DFT results

At the PBEsol level, Hf3Zr3CN5 (P2/m) shows a cell volume per atom of 11.7 Å³ per atom.
At the SevenNet-0 (machine-learned potential) level, CoPd (R-3m) (pressurized to 1.5 GPa) shows a cell volume per atom of 13.3 Å³ per atom.
At the PET-MAD-S 1.6 (machine-learned potential) level, CsTlHfF6 (P3m1) shows a cell volume per atom of 18.4 Å³ per atom.
According to SevenNet-0 (machine-learned potential), InGaSeTe (Fmmm) (uniaxial strain ∥ [100]: +2.4%) has a cell volume per atom of 29.8 Å³ per atom.
At the PBEsol level, ordered Mg0.25Zn0.75O (P3m1) (+2% equibiaxial strain in (0001)) shows a cell volume per atom of 12.1 Å³ per atom.
In experiments on KLaTiO4 (P4/nmm), the volume is 14.20 Å³/atom (298 K, diffraction). According to revPBE, Ruddlesden–Popper KLaTiO4 has a cell volume per atom of 15.0 Å³ per atom.
According to GFN1-xTB (tight binding), wurtzite AlP (P63mc) (at 8 GPa) has a cell volume per atom of 19.6 Å³ per atom.
According to PBEsol, LiZn4PBi2 (P4/mmm) has a cell volume per atom of 26.5 Å³ per atom.
At the PET-OMAD-S (machine-learned potential) level, Ge2Si (Imma) shows a cell volume per atom of 21.7 Å³ per atom.
At the PBE+D3(BJ) level, Hf3S4Se2 (P-3m1) (P-3m1 atomic arrangement with 17% mixed pairs) shows a cell volume per atom of 22.4 Å³ per atom.
According to PBE, BST50 (BaSrTi2O6) (Amm2) (uniaxial strain ∥ [001]: -1.5%) has a cell volume per atom of 12.8 Å³ per atom.
Experiment gives CsAgF3 (I4/mcm) a volume of 17.94 Å³/atom (diffraction). According to vdW-DF-cx, CsAgF3 (I4/mcm) has a cell volume per atom of 17.4 Å³ per atom.
At the PET-OMAD-S (machine-learned potential) level, Na3NbO8 (I-42m) (+1% biaxial strain in the (001) plane) shows a cell volume per atom of 12.5 Å³ per atom.
Measurements on Cu2FeSnS4 (P-42m) find a volume of 19.84 Å³/atom (diffraction). According to PBEsol, CFTS (Cu2FeSnS4) (Fmm2) has a cell volume per atom of 19.0 Å³ per atom.
According to optB88-vdW, HgGe2SnTe5 (P3m1) has a cell volume per atom of 30.8 Å³ per atom.
At the MACE-MPA-0 (machine-learned potential) level, CrVSe4 (Imma) (at 2 GPa) shows a cell volume per atom of 20.3 Å³ per atom.
According to rigid-ion Morse (force field), Ba3Zr2TiO9 (P4/mmm) (uniaxial strain ∥ [110]: -0.5%) has a cell volume per atom of 14.1 Å³ per atom.
According to MACE-MPA-0 (machine-learned potential), Sc3InAlN5 (R3m) has a cell volume per atom of 11.2 Å³ per atom.
According to PET-OMAD-S (machine-learned potential), Zn6S3SeTe2 (P3m1) has a cell volume per atom of 22.6 Å³ per atom.
Experimentally, unstrained LiAlO2 (P41212) has a volume of 10.43 Å³/atom (345 K, diffraction). According to PBEsol, alpha-LiAlO2 (R-3m) (+1% biaxial strain in the (0001) plane) has a cell volume per atom of 8.2 Å³ per atom.
According to PBEsol, NiBi4 (P4/nbm) has a cell volume per atom of 26.4 Å³ per atom.
According to r²SCAN+rVV10, ZrSnS4 (P-3m1) has a cell volume per atom of 22.9 Å³ per atom.
According to PBE, GdCuPb (P63/mmc) has a cell volume per atom of 23.6 Å³ per atom.
In experiments on TiFeO3 (R-3) at ambient pressure, the volume is 10.53 Å³/atom (diffraction). According to PET-OMat-S (machine-learned potential), TiFeO3 (R3c) (pressurized to 5 GPa) has a cell volume per atom of 10.5 Å³ per atom.